Computed values

cubic strontium titanium trioxide (Pm-3m), -3% axial strain in the [001] direction / GW (G0W0@LDA) / theoretical Eg (direct): 3.731 eV; vs measured: unstrained SrTiO3 (cubic perovskite, Pm-3m): smallest direct gap = 3.75 eV (Γ-Γ)
titanium(IV) oxide (Fd-3m), (110) biaxial strain, ε∥ = -2.25%, ε⊥ = 0 / PBE0 / theoretical Eg (direct): 5.894 eV; vs measured: unstrained TiO2 (anatase, I41/amd): smallest direct gap = 3.5 eV
Pb2HfTiO6 (P4/mmm) / GGA-PBE / theoretical Eg (direct): 1.659 eV
Ba2OI2 (Cmmm), -2% axial strain in the [010] direction / GGA-PBE / theoretical Eg (direct): 2.700 eV
LaGaBi2O6 (R3) / HSE06 / theoretical Eg (direct): 3.605 eV
Al2In2PAs3 (Pmm2) / GGA-PBEsol / theoretical Eg (direct): 0.849 eV
yttrium scandium indium nitride (Y2ScInN4) (C2/m), -2.4% axial strain in the [001] direction / GGA-PBEsol / theoretical Eg (direct): 1.304 eV
zinc lanthanum titanium oxide (ZnLa2TiO6) (R-3) / HSE06 / theoretical Eg (direct): 4.740 eV; vs measured: ZnLa2TiO6 (P21/c): band gap = 3.9 eV (powder, diffuse reflectance)
HfNiSi (F-43m), -3% biaxial strain in the (001) plane / r²SCAN / theoretical Eg (direct): 1.227 eV
hafnium zirconate (P21), (001) plane strained biaxially by -1.2% / PW91 / theoretical Eg (direct): 4.155 eV
CdMg3Ge2Si2N8 (P1), keeping the Mg3ZnGe2Si2N8 lattice / HSE06@PBE / theoretical Eg (direct): 4.369 eV
CdI2-type MgI2 (P-3m1), +3.38% shear strain between [1-100] and [11-20] / HSE06@PBE / theoretical Eg (direct): 4.683 eV
Ga2PSb (P-4m2), (001) plane strained biaxially by +2% / HSEsol / theoretical Eg (direct): 0.796 eV
rutile-type zirconium(IV) oxide / GGA-PBE / theoretical Eg (direct): 3.589 eV; vs measured: ZrO2 (monoclinic, P21/c): smallest direct gap = 5.3 eV (electron energy loss spectroscopy)
Cs6OCl4 (R-3c), -2% biaxial strain in the (0001) plane / HSE06 / theoretical Eg (direct): 3.167 eV
tungsten molybdenum oxide (WMoO6) (Amm2), +3% axial strain in the [010] direction / r²SCAN / theoretical Eg (direct): 2.018 eV